First-principles data

At the r²SCAN level, Ag2CO3 [P21/m] (remark: without LO-TO splitting) shows a highest zone-center phonon frequency of 1515 cm-1. According to SevenNet-0 (machine-learned potential), YSc3Al4Sn4 [Cm, #8] (remark: without LO-TO splitting) has a highest zone-center phonon frequency of 269 cm-1. According to HSE06, RhCuTe4 [P2/m] (at 4 GPa) (remark: without LO-TO splitting) has a highest zone-center phonon frequency of 238 cm-1. According to PET-OMat-S (machine-learned potential), Al3BP3Sb [Amm2, #38] (remark: without LO-TO splitting) has a highest zone-center phonon frequency of 592 cm-1. In experiments on NiWO4 (P2/c), the highest zone-centre phonon is 887 cm⁻¹ (powder, Raman scattering). According to r²SCAN, NiWO4 [P-1, #2] (remark: not the ground state; without LO-TO splitting) has a highest zone-center phonon frequency of 876 cm-1. At the PBEsol level, CuHg2AlTeS3 [P1, #1] (remark: without LO-TO splitting) shows a highest zone-center phonon frequency of 416 cm-1. According to HSE06, YV2Ga2 [I4/mmm, #139] (at 10 GPa) (remark: without LO-TO splitting) has a highest zone-center phonon frequency of 301 cm-1. According to PBEsol, ordered Ga0.4Al0.6P0.4Sb0.6 [R3m, #160] (at 3 GPa) (remark: without LO-TO splitting) has a highest zone-center phonon frequency of 388 cm-1. According to r²SCAN, Ba2BiNbO6 [R-3, #148] (+2% biaxial strain in the (0001) plane, other dimensions held) (remark: without LO-TO splitting) has a highest zone-center phonon frequency of 716 cm-1. According to HSE06, Cu2AuZn3 [P4/mmm, #123] (remark: without LO-TO splitting) has a highest zone-center phonon frequency of 185 cm-1. According to HSEsol, BaEu4La [P4/mmm, #123] (remark: without LO-TO splitting) has a highest zone-center phonon frequency of 77 cm-1. According to LDA, PtSnO [P3m1, #156] (remark: without LO-TO splitting) has a highest zone-center phonon frequency of 367 cm-1.